Compound & Symmetry & Case & Functional & Remark & Result & experiment \\
\hline
CaSi2O5 & P-1 & Ga substituting for Si (site 5 of 5), 1 in 8 & r2SCAN+D3(BJ) & - & calculated largest Eg near the Fermi energy 4.755 eV; calculated occupied-unoccupied gap 0.357 eV & - \\
hexagonal ZnBaCO3F2 & P63/m & substitutional B impurity at the C site, with 25% boron & PBEsol & - & calculated largest Eg near the Fermi energy 4.872 eV; calculated occupied-unoccupied gap 0.017 eV & - \\
orthorhombic copper cadmium germanium sulfide & - & substitutional Bi impurity at the Cd site, substituted fraction x = 1/4 & HISS & doubtful & calculated largest Eg near the Fermi energy 1.218 eV & undoped Cu2CdGeS4 (Pmn21): band gap = 2.04 eV (powder, external quantum efficiency edge) \\
orthorhombic SnCa2Te3 & Immm & - & mBEEF & - & calculated largest Eg near the Fermi energy 1.128 eV; calculated occupied-unoccupied gap 1.128 eV & - \\
rhombohedral HgGeF6 & R-3 & substitutional Cl impurity at the F site, substituted fraction x = 1/24 & r2SCAN+D3(BJ) & - & calculated largest Eg near the Fermi energy 2.882 eV; calculated occupied-unoccupied gap 2.882 eV & - \\
CaMg2PAs & P3m1 & neutral Ca interstitial, 30-atom cell & HSE06 & - & calculated largest Eg near the Fermi energy 1.613 eV; calculated occupied-unoccupied gap 0.000 eV & - \\
tetragonal Cu2BaO2 & I41/amd & substitutional Cd impurity at the Cu site, substituted fraction x = 1/12 & optB86b-vdW & - & calculated largest Eg near the Fermi energy 0.939 eV; calculated occupied-unoccupied gap 0.000 eV & - \\
CdHgZnS3 & Pmm2 & Au substituting for Zn (site 2 of 2), 1 in 4 & r2SCAN+D3(BJ)-ATM & - & calculated largest Eg near the Fermi energy 0.702 eV; calculated occupied-unoccupied gap 0.000 eV & - \\
rhombohedral Sb4Te3 & R-3m & - & HSE06 & doubtful & calculated largest Eg near the Fermi energy 0.279 eV; calculated occupied-unoccupied gap 0.279 eV & - \\
orthorhombic ordered In0.5Al0.5P0.75As0.25 & Cmm2 & - & HSE06 & - & calculated largest Eg near the Fermi energy 1.958 eV; calculated occupied-unoccupied gap 1.958 eV & - \\
hexagonal yttrium(III) oxide & P-3m1 & substitutional P impurity at the O site (6-fold site), substituted fraction x = 1/18 & GW (G0W0 from HSE06) & - & calculated largest Eg near the Fermi energy 2.646 eV; calculated occupied-unoccupied gap 1.683 eV & undoped Y2O3 (bixbyite, Ia-3): band gap = 5.5 eV \\
monoclinic ordered Cd0.2Zn0.8Te & Cm & substitutional In impurity at the Cd site, substituted fraction x = 1/5 & HSE06 & doubtful: the k-mesh, or the interpolation on it, may be too coarse & calculated largest Eg near the Fermi energy 1.614 eV & - \\
AgC2N2H4S & P-1 & Cd substituting for Ag, 1 in 6 & HISS & - & calculated largest Eg near the Fermi energy 2.183 eV; calculated occupied-unoccupied gap 1.294 eV; total magnetization of the cell 1 Bohr magnetons; maximum local spin moment 0.226 Bohr magnetons & - \\
tetragonal magnesium aluminum oxide & I41/amd & - & GW (G0W0 from r2SCAN) & - & calculated largest Eg near the Fermi energy 8.154 eV; calculated occupied-unoccupied gap 8.154 eV & - \\
2H-BaNiO3 & P63/mmc & Br substituting for O, 2.78% Br & DD-r2SCANH & - & calculated largest Eg near the Fermi energy 1.324 eV; total magnetization of the cell 1 Bohr magnetons; maximum local spin moment 0.630 Bohr magnetons & - \\
rhombohedral ZnCd5Te6 & R3 & substitutional Se impurity at the Te site (site 3 of 4), substituted fraction x = 1/12 & HSE06 & doubtful & calculated largest Eg near the Fermi energy 1.585 eV & - \\
KInTe2 & I4/mcm & neutral Te-on-In antisite, 32-atom cell & r2SCAN & - & calculated largest Eg near the Fermi energy 0.587 eV; calculated occupied-unoccupied gap 0.000 eV & - \\
Mo2SSe3 & Pmm2 & - & LDA & - & calculated largest Eg near the Fermi energy 0.745 eV; calculated occupied-unoccupied gap 0.745 eV & - \\
trigonal InSiTe3 & P-31m & - & vdW-DF & - & calculated largest Eg near the Fermi energy 0.462 eV; calculated occupied-unoccupied gap 0.462 eV & - \\
tetragonal distrontium stannate & P42/ncm & substitutional Lu impurity at the Sn site, substituted fraction x = 1/4 & LAK & - & calculated largest Eg near the Fermi energy 3.500 eV; calculated occupied-unoccupied gap 0.022 eV & undoped Sr2SnO4 (Cmce): optical gap = 4.6 eV (roughly, at an unstated temperature, by optical absorption) \\
scheelite-type yttrium vanadate & - & - & LMBJ & - & calculated largest Eg near the Fermi energy 3.748 eV; calculated occupied-unoccupied gap 3.748 eV & YVO4 (I41/amd): band gap = 3.5 eV \\
AgCd2InSe4 & I-42m & Ga substituting for In, 1 in 4 & HSE06 & - & calculated largest Eg near the Fermi energy 1.232 eV; calculated occupied-unoccupied gap 1.232 eV & - \\
triclinic Zn2Cd3BeTe6 & P1 & - & TASK & - & calculated largest Eg near the Fermi energy 2.474 eV; calculated occupied-unoccupied gap 2.474 eV & - \\
orthorhombic Sr2OI2 & Ibam & substitutional Te impurity at the I site, substituted fraction x = 1/12 & HSE06 & - & calculated largest Eg near the Fermi energy 2.351 eV; calculated occupied-unoccupied gap 1.429 eV; total magnetization of the cell 1 Bohr magnetons; maximum local spin moment 0.613 Bohr magnetons & - \\
orthorhombic Cu2GeS2Te & Imm2 & - & AK13 & - & calculated largest Eg near the Fermi energy 0.523 eV; calculated occupied-unoccupied gap 0.523 eV & - \\
Ca4IrO6 & R-3c & - & SOGGA & - & calculated largest Eg near the Fermi energy 2.445 eV; calculated occupied-unoccupied gap 0.000 eV & - \\
monoclinic ordered In0.4Al0.6P & C2 & substitutional Cd impurity at the In site, substituted fraction x = 1/6 & MS0 & - & calculated largest Eg near the Fermi energy 2.181 eV; calculated occupied-unoccupied gap 0.000 eV & - \\
monoclinic InOsCa2O6 & P21/c & neutral vacancy on the O sublattice (next to 1 Os), 40-atom supercell & HSE06 & not the ground state & calculated largest Eg near the Fermi energy 1.764 eV; calculated occupied-unoccupied gap 1.764 eV; total magnetization of the cell 12 Bohr magnetons; maximum local spin moment 1.700 Bohr magnetons & - \\
monoclinic ordered HfGe0.5Si0.5O4 & C2 & substitutional Zr impurity at the Hf site (site 1 of 2), substituted fraction x = 1/4 & HSE06@PBE & - & calculated largest Eg near the Fermi energy 6.482 eV; calculated occupied-unoccupied gap 6.482 eV & - \\
H2Cd2SO6 & C2/c & Zn substituting for Cd, 1 in 8 & HSE06 & - & calculated largest Eg near the Fermi energy 4.661 eV; calculated occupied-unoccupied gap 4.661 eV & - \\
inverse spinel magnesium indate & Imma & - & HSE06 & - & calculated largest Eg near the Fermi energy 2.980 eV; calculated occupied-unoccupied gap 2.980 eV & - \\
Mn2CdBr6 & - & neutral vacancy on the Br sublattice in a sheet, 36-atom supercell & HSEsol & - & calculated largest Eg near the Fermi energy 3.536 eV; total magnetization of the cell 39 Bohr magnetons; maximum local spin moment 4.620 Bohr magnetons & - \\